First-principles data

Experiment gives BaF2 (fluorite, Fm-3m) a highest zone-centre phonon of 240.9 cm⁻¹ (single crystal, 300 K, Raman spectroscopy).
Q: What does r²SCAN give for BaF2 (barium difluoride) (P-62m) (remark: without LO-TO splitting)?
A: The highest-frequency Γ mode without LO–TO splitting is 348 1/cm.

Q: What does r²SCAN give for Sc2HfTe4 (Cmmm) (+2% biaxial strain in the (001) plane)?
A: The lowest zone-center optical phonon frequency (negative if imaginary) is 27.79 1/cm.

Task: estimate the PET-OMat-S (machine-learned potential) result for Ta4AuC2As (P-6m2).
Answer: Hill-averaged shear modulus G_H 97.70 GPa, Hill-averaged Young's modulus 253.1 GPa, stiffness matrix element C11 320.0 GPa, stiffness matrix element C12 121.7 GPa, stiffness matrix element C13 161.0 GPa and stiffness matrix element C33 331.9 GPa

As measured, NbAl3 (tI8 (Al3Ti type), I4/mmm) has a band gap of 0 eV (a metal, no gap).
Q: What does DFT-LDA give for NbAl3 (niobium trialuminide) (P6_3/mmc)?
A: The calculated band gap is 0.00 eV.

Q: What does vdW-DF-C09 give for AlN (aluminium nitride) (Fm-3m) (biaxially strained by -1.5% in the (111) plane)?
A: The ΔE vs. the undeformed cell is 8.515 meV per atom and the average in-plane stress (σ_xx + σ_yy)/2 (tensile > 0) is -11.32 GPa.

Task: estimate the GGA-PBEsol result for SrSiTeO6 (P-6c2).
Answer: low-frequency dielectric constant 9.0

Q: What does HSE give for Cd4SSeTe2 (R3m) (+1% (0001) biaxial strain, out-of-plane dimension fixed)?
A: The calculated minimum direct energy gap is 0.921 eV, the ΔE vs. the undeformed cell is 1.971 meV per atom and the average in-plane stress (σ_xx + σ_yy)/2 (tensile > 0) is 0.994 GPa.

Task: estimate the r²SCAN result for Ba3Fe2PbSe9 (P-3m1).
Answer: stiffness matrix element C44 -8.94 GPa and maximum site-projected spin moment 3.308 μ_B

Task: estimate the r²SCAN result for InSnSb (P3m1) (under uniaxial strain of -1.5% in the [0001] direction).
Answer: density of states within about 0.2 eV of the Fermi energy 0.370 states/eV per atom

Task: estimate the r2SCAN+rVV10 result for HfFe5 (F-43m) (external pressure of 5 GPa).
Answer: cell volume per atom 12.8 Å^3/atom

Q: What does r2SCAN+SOC give for KAlSeTe (I2_12_12_1) (under uniaxial strain of +1.2% in the [010] direction)?
A: The ΔE vs. the undeformed cell is 0.579 meV per atom and the uniaxial stress (+ tensile, − compressive) is 0.472 GPa.

Q: What does evGW0@r2SCAN give for Zr2TiHfO8 (C222)?
A: The calculated band gap is 5.40 eV.

Q: What does HSE give for SrAu4P2 (R-3m)?
A: The cell volume per atom is 19.9 Å^3/atom.

Task: estimate the GGA-PBEsol result for Y3RhZn2 (P4/mmm) (remark: without LO-TO splitting).
Answer: highest-frequency Γ mode without LO–TO splitting 187 1/cm

Task: estimate the GGA-PBEsol result for Zn4SnSiO8 (I-4).
Answer: direction-averaged optical dielectric constant 4.047 and directionally averaged long-wavelength refractive index 2.012

Q: What does optB86b-vdW give for Ti3PtZn2 (P-3m1)?
A: The heat of formation is -0.40 eV/atom.